AlInN2 (P3m1) by PBE -> heat of formation -0.5 eV atom⁻¹
NbTaZr2Si4 (P2/m), (100) biaxial strain, ε = -1% by r2SCAN -> maximum first-shell Si–neighbour separation r_max 2.677 Å, relative change in the (100) interplanar spacing 1.259 %
Mo2S3Se, ultrathin sheet, uniaxial ε = -0.75% along the shortest lattice translation by GFN1-xTB (tight binding) -> calculated minimum direct band gap 1.430 eV
rock-salt CaTe by r2SCAN -> average volume per atom 33 Å³/atom [experimental value: volume 31.93 Å³/atom (diffraction)]
SnHfSe4, ultrathin sheet by PBE -> mean nearest-neighbor separation 2.706 Å, thickness between the outermost atoms 3.185 Å, a 3.779 Å, lattice constant b 6.735 Å, average distance from the Hf site to its 6 nearest neighbors 2.701 Å
AlB3N4 (Pmm2) by LDA -> average volume per atom 10 Å³/atom
CsCl-type AlRh by SevenNet-l3i5 (machine-learned potential) -> bulk modulus B 200 GPa
NiPS3 (C2/m), (001) biaxial strain, ε = +0.5% by PBE+D3(BJ) -> maximum local spin moment 1.085 μB, E_strain 0.442 meV/atom, mean in-plane stress σ∥ (positive = tensile) 0.918 GPa [experimental value: unstrained NiPS3 (monoclinic layered honeycomb, C2/m): ordered moment 1.05 μB (for Ni, quoted from earlier experiment)]
CdSe (P-6m2) by PBE+D3(BJ) -> average volume per atom 23 Å³/atom [experimental value: CdSe (P63mc): volume 28.05 Å³/atom (diffraction)]
KH2N (I-4) by PBEsol -> me* 0.57 mₑ
SnSSe (Cm), ε_[010] = +1%, uniaxial by r2SCAN+rVV10 -> calculated minimum direct band gap 0.987 eV
omeiite (OsAs2) (Pnnm) by PBEsol -> calculated minimum direct band gap 0.933 eV